Computed values

Formula & Space group & System & Functional & Remark & Result & expt. \\
\hline
ZrO2 & P42/nmc & (100) surface, 7.2 Å film & PBE & - & conduction band minimum below the vacuum level 2.48 eV & ZrO2 (phase not stated): electron affinity = 2.07 eV \\
α-Sn & Fd-3m & (001) surface, 11.6 Å film, hydrogen-capped & SevenNet-0 (machine-learned potential) & - & E_surf with the bulk solid and H2 molecules as reference states 0.691 J m⁻² & - \\
BaCa2NSb & P4/mmm & - & PBE & doubtful: the cell and its end members may not have kept one structure & alloy formation enthalpy from the Pm-3m parent compounds Ca3NSb and Ba3NSb 84.61 meV/atom & - \\
Sr4Hf3NbO12 & P-1 & - & PBEsol & doubtful & density of states within about 0.4 eV of the Fermi energy 0.178 states/eV per atom & - \\
delafossite LaCuO2 & - & (11-20) surface plane, 3.8 Å film & r2SCAN & - & conduction band minimum below the vacuum level 1.50 eV & - \\
Sn2CGe & R3m & (11-20) surface, 3.9 Å film & PBE & - & valence band maximum below the vacuum level 4.44 eV & - \\
zinc-blende FeN & F-43m & (110) surface, 16.2 Å film & RPBE & doubtful & density of states within about 0.2 eV of the Fermi energy 0.564 states/eV per atom & - \\
HfTa2C3 & P-3m1 & (10-10) surface plane, 5.5 Å film & PBEsol & - & vacuum work function 4.58 eV & - \\
Au2Cu5 & C2/m & (100) surface, 13.1 Å film & PBE & - & vacuum work function 4.68 eV & - \\
SiC & Pmm2 & under +2.4% of biaxial strain in the (010) plane & TPSS & - & density of states within about 0.4 eV of the Fermi energy 0.141 states/eV per atom & - \\
t-Te & - & (10-11) surface plane, 12.6 Å film & HSE03 & doubtful: the cells may differ in a second way, such as a distortion that only some of them made, so their differences needn't come from the stated change & vacuum work function 4.84 eV & Te (A8, P3121): work function = 4.76 eV (photoelectric) \\
TiSiO4 & Cmmm & (010) surface plane, 12.6 Å film & PBEsol & - & conduction band minimum below the vacuum level 6.61 eV & - \\
Cd2SSe & P4/mmm & S_Se^×, 32-atom cell, from the pure elements & r2SCAN & - & energy of formation -0.22 eV & - \\
HfZr2TiO8 & Cm & - & HSE06 & - & calculated largest energy gap near the Fermi level 4.476 eV; calculated gap between the highest occupied and lowest unoccupied levels 4.476 eV & - \\
ThCu2H2 & P6/mmm & V_H^×, 30-atom cell, from the pure elements & r2SCAN & - & energy of formation 0.42 eV & - \\
Mn3Co2Ni7 & P2/m & V_Ni^× (site 5 of 5), 24-atom cell, from the pure elements & PBEsol & - & energy of formation 1.99 eV & - \\
4H-Ge & - & (0001) surface plane, 13.4 Å film, hydrogen-capped & HSEsol & - & conduction band minimum below the vacuum level 4.02 eV & - \\
RuCoSi & P-62m & - & PBEsol & - & density of states within about 0.4 eV of the Fermi energy 1.094 states/eV per atom; spin polarisation near the Fermi level -40.77 %; largest local magnetic moment (spin contribution) 1.270 μB & - \\
B2 FeAl & - & (110) surface plane, 10.2 Å film & PBEsol & doubtful: it includes the strain energy of another functional's geometry & surface energy per unit area 2.30 J m⁻² & - \\
orthorhombic perovskite RbNbO3 & - & V_Nb^×, 30-atom cell, from the pure elements & r2SCAN & - & energy of formation 13.55 eV & - \\
BaZnOS & Cmcm & - & PBEsol & - & density 5.518 g/cm³; average distance from each atom to its closest neighbor 2.269 Å; lattice parameter a 3.912 Å; length of lattice vector b 12.76 Å; lattice parameter c 6.049 Å; mean Ba–neighbor distance (4 nearest neighbors) 2.821 Å & a = 3.962, b = 12.854, c = 6.117 Å (240 K, diffraction, on the paper's own axes) \\
In2Ga2AlPAs4 & Cm & - & LDA & doubtful: it includes the strain energy of another functional's geometry & E_form -0.30 eV per atom & - \\
Bi2Br3Cl3 & - & sheet & LAK & doubtful & conduction band minimum below the vacuum level 4.24 eV & - \\
galena (PbS) & Fm-3m & P_S, 1 in 16 & r2SCAN & - & calculated largest energy gap near the Fermi level 0.463 eV; calculated gap between the highest occupied and lowest unoccupied levels 0.000 eV & undoped PbS (cubic, Fm-3m): band gap = 0.41 eV (298 K) \\